Computed values

[r²SCAN+rVV10] Cs6In5AlF18 (P-3m1): volume = 19.4 Å³/atom
[HSE06] Nb₄Ni₅O₁₅ (P3̄, no. 147): volume = 10.6 Å³/atom
[r²SCAN+rVV10] VHgO₃ (P1, no. 1): volume = 14.0 Å³/atom
[HSE06] PdPrCsO₃ (C2/m, no. 12): volume = 17.8 Å³/atom
[r2SCAN] KNaLaNbO5 (P4/nmm): volume = 15.4 Å³/atom [lab value: volume = 15.55 Å³/atom (diffraction)]
[r2SCAN] Ac₇Ca₁₄P₆NI₂₈ (P3, no. 143): volume = 39.8 Å³/atom
[r²SCAN+rVV10] ZrMgAc₂Te₆ (P2₁/c, no. 14): volume = 33.1 Å³/atom
[r²SCAN+rVV10] AlYSr₄O₆Cl₂ (Pmma, no. 51): volume = 16.4 Å³/atom
[r2SCAN] Al₂GaTa (I4̄m2, no. 119): volume = 15.5 Å³/atom
[r²SCAN+rVV10] Ti₂CBi (R3̄m, no. 166): volume = 15.9 Å³/atom
[PBEsol] Sc₁₅RbO₄ (P6̄m2, no. 187): volume = 19.1 Å³/atom
[r2SCAN] NaZr3Nb6N6S6 (P-31m): volume = 15.6 Å³/atom
[r2SCAN] SnRh₄Co₄Mn₄Sb₃ (P4mm, no. 99): volume = 14.4 Å³/atom
[HSE06] ordered In₁.₅Ga₀.₅O₃ (Ia3̄, no. 206): volume = 12.2 Å³/atom
[HSE06] ZnO (I4̄3m, no. 217): volume = 15.0 Å³/atom [lab value: ZnO (P63mc): volume = 11.90 Å³/atom (293 K, diffraction)]
[rev-vdW-DF2] SrBaAs (R3̄m, no. 166): volume = 46.8 Å³/atom
[r2SCAN] Ca₂Sr₂Ba₂H₇Cl₄F (Pmm2, no. 25): volume = 18.8 Å³/atom
[r2SCAN] GaF (Fm-3m): volume = 17.5 Å³/atom
[r2SCAN] AlLaCa (P6₃/mmc, no. 194): volume = 30.2 Å³/atom
[r2SCAN] Al₂Ti₃Si₄ (Imm2, no. 44): volume = 14.7 Å³/atom
[r²SCAN+rVV10] Mg₉Sb₂Te₆ (P4̄2m, no. 111): volume = 31.9 Å³/atom
[r2SCAN] Y3IrTe2 (P-3m1): volume = 28.0 Å³/atom
[r²SCAN+U] MoTeO6 (P321): volume = 14.0 Å³/atom
[r2SCAN] ZnMg₂N₂ (I4/mmm, no. 139): volume = 11.8 Å³/atom
[r2SCAN] CaO (Fm3̄m, no. 225): volume = 14.4 Å³/atom
[r2SCAN] Ni6IrAl6Si2 (R3m), no spin: volume = 12.4 Å³/atom
[r²SCAN+rVV10] BiLaS (P4/nmm, no. 129): volume = 27.7 Å³/atom
[r²SCAN+D4] Zr₃N₂S₂ (R3̄m, no. 166): volume = 16.0 Å³/atom
[r²SCAN+rVV10] WZn₃O₆ (P4̄2₁m, no. 113): volume = 11.5 Å³/atom
[r2SCAN] ReBi₃Ba₄O₁₂ (R3c, no. 161): volume = 17.6 Å³/atom
[r2SCAN] CuLiO₂ (C2/m, no. 12): volume = 9.3 Å³/atom
[r2SCAN] Ni₁₃Tc₃Zr₆Si₇ (R3m, no. 160): volume = 13.2 Å³/atom